hexagonal C2 Si1 Ti1 [#186], +1.6% biaxial strain in the (11-20) plane
functional: DFT (PBE)
lowest optical phonon at the zone centre (negative if imaginary): 79.80 cm⁻¹

Cd3Cu3P4 [P-42m], at 4 GPa
functional: DFT (PBE)
calculated band gap: 0.00 eV

wurtzite AlSb [#186], +0.8% biaxial strain in the (0001) plane
functional: GW (G0W0@PBE)
calculated smallest direct gap: 1.394 eV
experiment: unstrained AlSb (F-43m): smallest direct gap 2.3 eV (300 K)

triclinic Ag1 Bi1 O12 Ta4 [#2]
functional: WC
remark: doubtful: it includes the strain energy of another functional's geometry
formation energy: -2.28 eV/atom

tetragonal In1 N4 Sc1 Y2 [#139]
functional: revPBE
calculated smallest direct gap: 0.528 eV

tetragonal Ba2 O6 Ti1 Zr1 [#123], +1% biaxial strain in the (001) plane
functional: DFT (PBE)
volume: 14.3 Å³/atom

Fe2Co3Pt3 [P-4m2]
functional: DFT (PBEsol)
volume: 12.6 Å³/atom

rock-salt SnSe [#225]
functional: PW91
volume: 27.6 Å³/atom
experiment: volume 27.27 Å³/atom (diffraction)